Computed values

At the rev-vdW-DF2 level, InBN2 (space group P-6m2) shows a lowest zone-center optical phonon frequency (negative if imaginary) of -284.1 cm^-1. At the PBE+D3(BJ) level, Mo1 Se1 Te1 (space group R3m, no. 160) (+2.4% biaxial strain in the (0001) plane, other dimensions held) shows an average nearest-neighbor distance of 2.612 angstrom, a minimum distance from Mo to its nearest neighbors of 2.557 angstrom and a largest Mo–ligand distance in the first coordination shell of 2.721 angstrom. According to MACE-MPA-0 (machine-learned potential), germanium(IV) nitride (Ge₃N₄) (space group I4̄3d, no. 220) (on the lattice of Zr3N4) has a lowest zone-center optical phonon frequency (negative if imaginary) of 139.8 cm^-1. At the GGA-PBEsol level, C2 Nb1 Ta1 (space group Pmm2, no. 25) shows a bulk elastic modulus of 299 GPa. According to HSEsol, Bi1 Sb3 Se3 Te3 (space group R3m, no. 160) (-1.5% biaxial strain in the (001) plane) has a theoretical energy band gap of 0.27 eV. According to MACE-MPA-0 (machine-learned potential), Co7 Ge6 Ta4 (space group Im3̄m, no. 229) has a Hill shear modulus of 101.2 GPa, a Hill Young's modulus EH of 259.7 GPa, an elastic tensor component C11 of 318.1 GPa, an elastic tensor component C12 of 140.7 GPa and an elastic tensor component C44 of 110.5 GPa. According to WC, Al1 Cd1 (space group R3̄m, no. 166) has a DOS near EF (about ±0.2 eV) of 0.327 states/eV per atom. According to GGA-PBE, S3 Se2 Zn5 (space group R3m, no. 160) (at 2 GPa) has a directionally averaged hole effective mass (harmonic mean) of 0.348 m0. According to DFT-LDA, Mg1 S5 Zn4 (space group I4̄m2, no. 119) has a θD from elastic constants of 360.0 K. At the PBE+D3(BJ) level, silver difluoride (AgF₂) (space group P4₂/mnm, no. 136) shows an atomic volume of 15.0 Å3/atom. Experiment gives AgF2 (Pbca) a volume of 13.80 Å³/atom (diffraction). At the GGA-PBE level, a 2D sheet of zirconium(IV) sulfide (ZrS₂) (+4% uniaxial strain along a shortest lattice vector) shows an ionization potential of 6.43 eV. According to GGA-PBE, O4 V1 W1 (space group Cmmm, no. 65) (+2.4% uniaxial strain along [100]) has an atomic volume of 11.0 Å3/atom. According to PBE+U, Cu1 Fe1 Li2 O4 (space group I4̄m2, no. 119) has a net magnetization of 0.67 μ_B/atom. According to GGA-PBE, Ge1 Mn2 Si1 (space group P2₁, no. 4) (+1.12% shear strain between [100] and [010]) has a DOS near EF (about ±0.2 eV) of 0.690 states/eV per atom, an electron spin polarization in an energy window around EF of -42.60 %, a max. atomic spin moment ms of 1.132 μB, a strain energy per atom of 0.604 meV atom⁻¹ and a shear stress of 1.390 GPa. According to SCAN, Co1 Cu1 (space group Pm3̄m, no. 221) (on the lattice of CoPd) has a DOS near EF (about ±0.2 eV) of 0.719 states/eV per atom, a ⟨vF⟩ of 4.666 10⁵ m/s, an electron spin polarization in an energy window around EF of -56.44 % and a max. atomic spin moment ms of 2.060 μB. According to GGA-PBE, B20 cobalt monosilicide (on the lattice of CoGe) (remark: without LO-TO splitting) has a highest phonon wavenumber at q = 0 (without LO–TO splitting) of 356 cm^-1. In experiments on unstrained CoSi (P213), the highest zone-centre phonon is 420 cm⁻¹ (single crystal, infrared reflectivity). At the EAM (force field) level, Mo2 Ta1 Ti1 (space group Imm2, no. 44) shows a Hill shear modulus of 84.37 GPa, a Hill Young's modulus EH of 220.7 GPa, a Poisson's ratio (Voigt–Reuss–Hill average) of 0.308, a longitudinal sound velocity vl (polycrystalline) of 5.369 km/s, a transverse elastic wave velocity in the polycrystal of 2.830 km/s and a θD from elastic constants of 369.4 K. According to r²SCAN, Si8CGe7 (space group Amm2) (+1% uniaxial strain along [100]) has an a of 3.860 angstrom, a b-axis length of 15.24 angstrom, a lattice parameter c of 10.74 angstrom, a density of 3.915 g cm⁻³, an average nearest-neighbor distance of 2.274 angstrom and a minimum distance from Si to its nearest neighbors of 1.941 angstrom. At the GGA-PBE level, As1 Cu1 Mn1 (space group Pmm2, no. 25) (+0.5% biaxial strain in the (001) plane) shows a DOS near EF (about ±0.2 eV) of 0.622 states/eV per atom, an electron spin polarization in an energy window around EF of 11.48 % and a max. atomic spin moment ms of 3.165 μB. Experiment gives As1 Cu1 Mn1 (Pnma) an ordered moment of 4.3 μB (for Mn, give or take 0.2, at 6 K, by neutron diffraction, on a single crystal of Cu₀.₉₈Mn₀.₉₆As). At the revTPSS level, Mg2ZnO3 (space group P-3m1) (+1% biaxial strain in the (0001) plane) shows a directionally averaged hole effective mass (harmonic mean) of 1.060 m0, a strain energy per atom of 1.425 meV atom⁻¹ and a mean in-plane stress σ∥ (positive = tensile) of 3.523 GPa. According to GGA-PBEsol, Mg4 Se3 Te1 (space group P3m1, no. 156) has an a of 4.304 angstrom, a lattice parameter c of 13.87 angstrom, a density of 3.445 g cm⁻³, an average nearest-neighbor distance of 2.595 angstrom, a minimum distance from Mg to its nearest neighbors of 2.574 angstrom and a largest Mg–ligand distance in the first coordination shell of 2.795 angstrom. At the GGA-PBE level, Ga3 In1 O6 (space group Cm, no. 8) (+1.5% biaxial strain in the (010) plane) shows a directionally averaged hole effective mass (harmonic mean) of 3.903 m0, a strain energy per atom of 4.204 meV atom⁻¹ and a mean in-plane stress σ∥ (positive = tensile) of 3.981 GPa. At the PET-OMat-S (machine-learned potential) level, Ni3 Pt2 Ru3 (space group P4mm, no. 99) shows an elastic tensor component C44 of 151.2 GPa. At the SevenNet-l3i5 (machine-learned potential) level, Cl2 K1 Tl1 (space group P3̄m1, no. 164) shows a lowest zone-center optical phonon frequency (negative if imaginary) of 25.70 cm^-1.